Simulation summary

Crystal  Space group  System  Theory  Total magnetic moment per atom [μB per atom]  lab value
Co₂GaGe  #225  +1.5% uniaxial strain along [111]  SCAN+rVV10  0.37  -
LaCoGe  P4/nmm  -1.5% biaxial strain in the (001) plane  hybrid DFT (HSE06)  0.15  -
Sr₂La₂CoW₂O₁₂  #166  -  DFT (PBEsol)  0.16  -
TiFeCoSi  #93  -  DFT (PBEsol)  0.22  TiFeCoSi (F-43m): saturation moment per atom 0.3108 μB (magnetometry)
Ta₂Mo₅Co  #47  on the lattice of W2Mo5Co  DFT (r2SCAN)  0.21  -
Co₃Au₃Sn₂  #115  -  hybrid DFT (HSE06)  0.65  -
CoNi₄Al₅  #156  -1.2% biaxial strain in the (0001) plane  DFT (r2SCAN)  0.20  -
FeCoPd₄Ni₁₀  #12  +0.5% uniaxial strain along [010]  BEEF-vdW  0.73  -
LaFe₂Si  #194  -  DFT (LDA)  0.59  -
Co₂NiIrAl₄  #25  -  DFT (LDA)  0.00  -
CrPt₅  #123  -1% biaxial strain in the (001) plane  vdW-DF2  0.17  -
Sr₂Mn₄Si₃Ge  #38  at 4 GPa  hybrid DFT (HSE06)  1.37  -